{"compound": "tetragonal CuIn3P2S2", "space_group": "P-4m2", "method": "HSE06", "calculated band gap [eV]": 1.06}
{"compound": "SnGeTe2", "space_group": "Pm", "method": "r2SCANh", "calculated band gap [eV]": 0.49}
{"compound": "orthorhombic AgCdAsO4", "space_group": "Fdd2", "method": "HSE06", "calculated band gap [eV]": 2.13}
{"compound": "tetragonal Al2SiTe", "space_group": "I-42d", "method": "DD-r2SCANH with spin-orbit coupling", "calculated band gap [eV]": 1.58}
{"compound": "orthorhombic BiScSe3", "space_group": "Pnma", "method": "HSE06", "calculated band gap [eV]": 1.75}
{"compound": "monoclinic Zn3Mo2O9", "space_group": "P21/m", "method": "r2SCAN+rVV10", "calculated band gap [eV]": 3.20}
{"compound": "tetragonal sodium bismuth double tungstate", "space_group": "I-4", "method": "HSE06+D3", "calculated band gap [eV]": 4.19, "experiment": "NaBiW2O8 (alloy, I41/a): band gap 3.6 eV (10 K, optical transmission)"}
{"compound": "SbAsSe3", "space_group": "P21/c", "method": "HSE06", "calculated band gap [eV]": 2.02}
{"compound": "triclinic Ba24TiMo7O48", "space_group": "P1", "method": "r2SCAN", "calculated band gap [eV]": 1.42}
{"compound": "monoclinic La6Ga11TaO28", "space_group": "C2", "method": "HSE06", "calculated band gap [eV]": 5.32}
{"compound": "Pb16Zr12Ti3RuO48", "space_group": "P1", "method": "HSE06", "calculated band gap [eV]": 2.10}
{"compound": "Pt7Ge", "space_group": "I-42m", "method": "r2SCAN", "calculated band gap [eV]": 0.00}